DFT results

Task: estimate the PET-OMat-S+D3(BJ) (machine-learned potential) result for ZnHfN2 (space group P3m1, no. 156).
Answer: atomic volume 12.0 A^3/atom

Q: What does DFT-r2SCAN give for Tl2SnZn2Te4 (space group C2/m, no. 12)?
A: The atomic volume is 32.2 A^3/atom.

Q: What does GAM give for Ba2Ca2Au4As3P (space group Cm, no. 8)?
A: The atomic volume is 26.1 A^3/atom.

Task: estimate the MACE-MPA-0 (machine-learned potential) result for ScLaPt2Al2 (space group P-3m1, no. 164) (under 8 GPa).
Answer: atomic volume 18.9 A^3/atom

Q: What does mBEEF give for SrSnN2 (space group I-42d)?
A: The atomic volume is 17.4 A^3/atom.

Q: What does PET-OMat-S+D3(BJ) (machine-learned potential) give for SnBr4 (space group I-42m)?
A: The atomic volume is 36.8 A^3/atom.
In the lab, SnBr4 (P21/c) shows a volume of 38.96 Å³/atom (diffraction).

Q: What does r2SCAN+rVV10 give for V3Fe (space group Pm-3n, no. 223) (-0.75% (001) biaxial strain)?
A: The atomic volume is 12.1 A^3/atom.

Task: estimate the PET-OMAD-S (machine-learned potential) result for AlB4N5 (space group I-4m2) (-1.5% biaxial strain in the (001) plane).
Answer: atomic volume 6.5 A^3/atom

Q: What does DFT-r2SCAN give for ScPdAg (space group Fmm2)?
A: The atomic volume is 17.7 A^3/atom.

Q: What does PET-OMat-S (machine-learned potential) give for MoIr5 (space group Cmmm)?
A: The atomic volume is 14.6 A^3/atom.

Q: What does SevenNet-0+D3(BJ) (machine-learned potential) give for InAl3N3P (space group Pm, no. 6)?
A: The atomic volume is 13.8 A^3/atom.

Q: What does DFT-r2SCAN give for MgPb2Sn2Te5 (space group Imm2)?
A: The atomic volume is 32.3 A^3/atom.

Task: estimate the DFT-HSE06 result for NaLiSeO4 (space group I-4, no. 82).
Answer: atomic volume 15.0 A^3/atom

Q: What does MACE-MPA-0 (machine-learned potential) give for Ba10CaLa (space group I4/mmm, no. 139) (+2% (100) biaxial strain)?
A: The atomic volume is 59.0 A^3/atom.

Task: estimate the DFT-PBEsol result for Pb7Sn3 (space group C2/m).
Answer: atomic volume 29.0 A^3/atom

Task: estimate the PET-OMAD-S (machine-learned potential) result for AuIn2Sn2Sb (space group R-3m, no. 166).
Answer: atomic volume 25.0 A^3/atom

Task: estimate the AM05 result for Y2ScN3 (space group Immm, no. 71).
Answer: atomic volume 13.4 A^3/atom

Q: What does r2SCAN+D4 give for LiLuS2 (space group R-3m, no. 166)?
A: The atomic volume is 19.2 A^3/atom.

Q: What does BEEF-vdW give for Mn2GeSiAs4 (space group I-4) (remark: not the ground state)?
A: The atomic volume is 24.1 A^3/atom.

Q: What does DFT-PBEsol give for Ni2Ge (space group P63/mmc) (-2% biaxial strain in the (0001) plane)?
A: The atomic volume is 11.1 A^3/atom.

Task: estimate the MACE-MPA-0+D3(BJ) (machine-learned potential) result for K2Na2TiTe4 (space group C222) (+2% biaxial strain in the (100) plane).
Answer: atomic volume 37.7 A^3/atom

Task: estimate the DFT-HSE06 result for Mg2SnSiAs4 (space group I-4, no. 82).
Answer: atomic volume 25.4 A^3/atom

Q: What does DFT-PBEsol give for Pd7Al (space group Fm-3m, no. 225)?
A: The atomic volume is 14.4 A^3/atom.

Task: estimate the r2SCAN+D3(BJ) result for Sc2AsPO6 (space group R3m, no. 160).
Answer: atomic volume 14.2 A^3/atom

Q: What does DFT (LDA) give for CsRbBr2F2 (space group I4mm, no. 107)?
A: The atomic volume is 26.5 A^3/atom.

Task: estimate the r2SCAN+D3(BJ) result for NbWS4 (space group P2/m, no. 10).
Answer: atomic volume 18.5 A^3/atom

Q: What does MACE-MPA-0 (machine-learned potential) give for Fe2ZnGaAl2 (space group Amm2, no. 38)?
A: The atomic volume is 12.9 A^3/atom.

Q: What does SevenNet-0+D3(BJ) (machine-learned potential) give for In2Bi2Se5 (space group P-3m1, no. 164) (-4.5% (0001) biaxial strain)?
A: The atomic volume is 25.9 A^3/atom.

Q: What does PET-OMat-S+D3(BJ) (machine-learned potential) give for monoclinic InSe (remark: doubtful: it relaxed to a cell whose proportions differ from the given one's by over 8%)?
A: The atomic volume is 25.3 A^3/atom.

Q: What does DFT-HSE06 give for Zr5In (space group Cmmm, no. 65)?
A: The atomic volume is 22.8 A^3/atom.

Q: What does DFT-PBEsol give for MgAg2Zn3 (space group P6/mmm, no. 191)?
A: The atomic volume is 16.8 A^3/atom.

Q: What does DFT-HSE06 give for Y2Sc3In2N7 (space group R3m, no. 160) (-4.5% (0001) biaxial strain)?
A: The atomic volume is 11.7 A^3/atom.